monoclinic Al5Ga3As8 (Cm), Cm ordered phase, 58% dissimilar pairs; GFN1-xTB (tight binding); V/N 23 Å3/atom
cubic SrSiS3 (Pm-3m); vdW-DF2; V/N 23 Å3/atom
cubic Sc6Mg2N (Fm-3m); HSE06; V/N 21 Å3/atom
Pt2NiTi3 (R3m); PBEsol; V/N 17 Å3/atom
orthorhombic AgTbLa2 (Imm2); MACE-MPA-0 (machine-learned potential) (remark: not the ground state); V/N 31 Å3/atom
monoclinic C6H6Se4 (P21); HSE06+D3; V/N 15 Å3/atom
Sc3CoAg2 (P4/mmm), +1.5% biaxial strain in the (001) plane; PET-OMat-S (machine-learned potential); V/N 19 Å3/atom
bcc Ag, under 2.5 GPa; MACE-MPA-0 (machine-learned potential); V/N 18 Å3/atom; vs experiment: Ag (Fm-3m) at ambient pressure: volume = 17.05 Å³/atom (293 K, diffraction)
CoNiZnO4 (Imma), at 10 GPa; PBEsol; V/N 9 Å3/atom
trigonal Pb2Zr6O (P-3m1); PET-MAD-S 1.6 (machine-learned potential); V/N 21 Å3/atom
monoclinic In2KTlO2 (Cm), under 8 GPa; PET-MAD-S 1.6 (machine-learned potential); V/N 19 Å3/atom
orthorhombic CBr4 (Cmc21); SevenNet-0+D3(BJ) (machine-learned potential) (remark: doubtful: it relaxed to a cell whose proportions differ from the given one's by over 8%); V/N 28 Å3/atom; vs experiment: CBr4 (C2/c): volume = 31.88 Å³/atom (diffraction)
cubic TiP (Fm-3m); rev-vdW-DF2; V/N 15 Å3/atom
cubic BiIn3Ag12 (Im-3m); r2SCAN; V/N 19 Å3/atom
chalcopyrite CdGeP2; r2SCAN; V/N 22 Å3/atom; vs experiment: volume = 22.15 Å³/atom (diffraction)
CrCo (P4/mmm); LDA; V/N 10 Å3/atom
rhombohedral PbBaF6 (R-3); r²SCAN+D3(BJ); V/N 15 Å3/atom; vs experiment: PbBaF6 (R-3m): volume = 15.08 Å³/atom (diffraction)
monoclinic Zr2HfLuN4 (P2/m); r2SCAN; V/N 12 Å3/atom
chalcopyrite AlCuTe2, (001)-plane biaxial strain: +3%; PET-OMAD-S (machine-learned potential); V/N 28 Å3/atom
rhombohedral VB3 (R-3m); PBEsol; V/N 8 Å3/atom
hexagonal LuI3 (P63/m); HSE06+D3; V/N 47 Å3/atom
Hg3Zn4Te7 (R3m), R3m order with 14% unlike pairs; PBEsol; V/N 31 Å3/atom
La6GePb2 (Amm2); r2SCAN; V/N 33 Å3/atom
orthorhombic IrCo5Ti6 (Immm); HSE06; V/N 14 Å3/atom
rhombohedral MoNbS2Se2 (R3m), under 3 GPa; r²SCAN+rVV10; V/N 19 Å3/atom
tetragonal InZnPt2Mg2 (P-4m2), under 8 GPa; r²SCAN+D3(BJ)-ATM; V/N 18 Å3/atom
tetragonal PbCsBr3 (P4/mbm), (001)-plane biaxial strain: -1.2%; r2SCAN; V/N 40 Å3/atom; vs experiment: unstrained PbCsBr3 (Pnma): volume = 39.66 Å³/atom (293 K, diffraction)
NbPtCu4 (F-43m); SG4; V/N 13 Å3/atom
rhombohedral AlZnLiBa (R3m); SevenNet-0 (machine-learned potential); V/N 26 Å3/atom
monoclinic HgCu2GeSeTe3 (Cm); PBEsol; V/N 27 Å3/atom
LaHfNO2 (Imma), at 2.5 GPa; PBEsol; V/N 13 Å3/atom
orthorhombic Ga2InMgBa (F222); r2SCAN; V/N 25 Å3/atom